crystal & symmetry & system & experimental value & theory & remark & result \\
\hline
Hf3Si3N8 & R3 & oxygen dopant on a nitrogen site (O_N) (next to 3 Si), 1-in-16 replacement & - & PBE & - & calculated width of the largest electronic gap close to EF 2.535 eV; calculated energy gap between occupied and unoccupied states 0.000 eV \\
GaB2N2As & Cm & - & - & revPBE+D3(BJ) & - & calculated width of the largest electronic gap close to EF 0.230 eV; calculated energy gap between occupied and unoccupied states 0.230 eV \\
LiOH & - & two-dimensional crystal & - & HSE03 & - & calculated width of the largest electronic gap close to EF 5.109 eV; calculated energy gap between occupied and unoccupied states 5.109 eV \\
MgCd2S3 (magnesium cadmium sulfide) & P63mc & mercury dopant on a cadmium site (Hg_Cd) (site 2 of 2), 1-in-12 replacement & - & PBE0@PBE & - & calculated width of the largest electronic gap close to EF 3.123 eV; calculated energy gap between occupied and unoccupied states 3.123 eV \\
CdHgZn3S5 & R3m & Ga substituting for Zn (site 1 of 3), 11.1% Ga & - & PBEsol & - & calculated width of the largest electronic gap close to EF 0.363 eV; calculated energy gap between occupied and unoccupied states 0.000 eV \\
W2Mo2S5Se3 & - & I substituting for Se (site 2 of 3) in a sheet, 16.7% I & - & HSEsol & doubtful & calculated width of the largest electronic gap close to EF 1.119 eV \\
Al2PAs & R3m & - & - & HSE06+D3(BJ) & - & calculated width of the largest electronic gap close to EF 2.093 eV; calculated energy gap between occupied and unoccupied states 2.093 eV \\
SrPbTi2O6 (strontium lead titanium oxide) & Pmm2 & tin dopant on a titanium site (Sn_Ti), 1-in-8 replacement & Pb0.5Sr0.5TiO3 (alloy): optical gap 3.55 eV (film) & PBEsol0 & - & calculated width of the largest electronic gap close to EF 4.289 eV; calculated energy gap between occupied and unoccupied states 4.289 eV \\
ZnAl2Se4 & I-4 & Ge substituting for Al (site 1 of 2), 1 in 10 & ZnAl2Se4 (I-4): band gap 3.52 eV (at 13 K, by optical spectroscopy, on a single crystal) & WC & - & calculated width of the largest electronic gap close to EF 1.176 eV; calculated energy gap between occupied and unoccupied states 0.037 eV \\
ScInAlN3 (scandium indium aluminum nitride) & P-3m1 & hafnium dopant on a scandium site (Hf_Sc), 1-in-8 replacement & - & PBEsol & - & calculated width of the largest electronic gap close to EF 1.563 eV; calculated energy gap between occupied and unoccupied states 0.000 eV \\
Sc2O3 (scandium oxide) & R-3c & - & Sc2O3 (bixbyite, Ia-3): band gap 6.3 eV & PBEsol & - & calculated width of the largest electronic gap close to EF 4.208 eV; calculated energy gap between occupied and unoccupied states 4.208 eV \\
Na2PdC2 (sodium palladium carbide) & P-3m1 & - & smallest direct gap 2.09 eV (powder, diffuse reflectance) & HSE06@PBE & - & calculated width of the largest electronic gap close to EF 1.572 eV; calculated energy gap between occupied and unoccupied states 1.572 eV \\